How well do first-principles methods describe LaBi (Fm-3m)?

### Formation energy
| source | value | notes |
|---|---|---|
| r2SCAN meta-GGA | -1.312 eV/atom | calculated |
| DFT (PBEsol) | -1.063 eV/atom | calculated |
| the learned potential PET-MAD, at its own relaxed structure and not DFT's | -1.281 eV/atom | calculated |
| r²SCAN+rVV10 | -1.305 eV/atom | calculated |
| the RPA on formation and cohesion (on PBEsol's orbitals) | -1.17 eV/atom | calculated |
| vdW-DF2 | -1.103 eV/atom | calculated |
| DFT (PBE) | -1.066 eV/atom | calculated |
| DFT-LDA | -1.075 eV/atom | calculated |
| measured | -53 kcal/mol, or -1.15 eV/atom | formation enthalpy, NaCl type |

### Resistivity at 300 K
| source | value | notes |
|---|---|---|
| DFT (PBEsol) | 39.22 μΩ cm | calculated |
| measured | 49.5 μΩ cm | single crystal, 300 K, AC transport in a PPMS |
| measured | 76 μΩ cm | single crystal, 298 K |

### Lattice constant a
| source | value | notes |
|---|---|---|
| DFT (PBE) | 6.656 Å | calculated |
| DFT (PBEsol) | 6.555 Å | calculated |
| measured | 6.61 Å | B1 (rock salt) |
| measured | 6.58 Å | NaCl type |

### Bulk modulus
| source | value | notes |
|---|---|---|
| PET-OMat-S (machine-learned potential) | 46.4 GPa | calculated |
| DFT (PBEsol) | 53 GPa | calculated |
| DFT (PBE) | 47.77 GPa | calculated |
| PBE+D4 | 52.64 GPa | calculated |
| r²SCAN+rVV10 | 53 GPa | calculated |
| r2SCAN meta-GGA | 51 GPa | calculated |
| MACE-MPA-0 (machine-learned potential) | 48.7 GPa | calculated |
| the RPA on the bulk modulus (on r²SCAN's orbitals) | 56 GPa | calculated |
| PET-MAD-S 1.6 (machine-learned potential) | 39.87 GPa | calculated |
| r²SCAN+D4 | 51.69 GPa | calculated |
| measured | 52 GPa | rock salt (B1), powder, high-pressure synchrotron XRD |

### Band gap
| source | value | notes |
|---|---|---|
| r²SCAN+rVV10 | 0.00 eV | calculated |
| DFT (PBE) | 0.00 eV | calculated |
| RPBE | 0.00 eV | calculated |
| revPBE | 0.00 eV | calculated |
| PW91 | 0.00 eV | calculated |
| HSE06 hybrid DFT | 0.00 eV | calculated |
| DFT (PBEsol) | 0.00 eV | calculated |
| r2SCAN meta-GGA | 0.00 eV | calculated |
| DFT-LDA | 0.00 eV | calculated |
| LDA+SOC | 0.00 eV | calculated |
| MS2 | 0.00 eV | calculated |
| PBE+D4 | 0.00 eV | calculated |
| r²SCAN+D4 | 0.00 eV | calculated |
| HSEsol | 0.00 eV | calculated |
| measured | 0 eV | NaCl type, a metal, no gap |

### Debye temperature
| source | value | notes |
|---|---|---|
| r²SCAN+rVV10 | 197 K | calculated |
| DFT (PBEsol) | 187.6 K | calculated |
| DFT (PBE) | 182.4 K | calculated |
| r²SCAN+D4 | 194.6 K | calculated |
| MACE-MPA-0 (machine-learned potential) | 198.6 K | calculated |
| measured | 179 K | NaCl type, calorimetric, extrapolated to 0 K |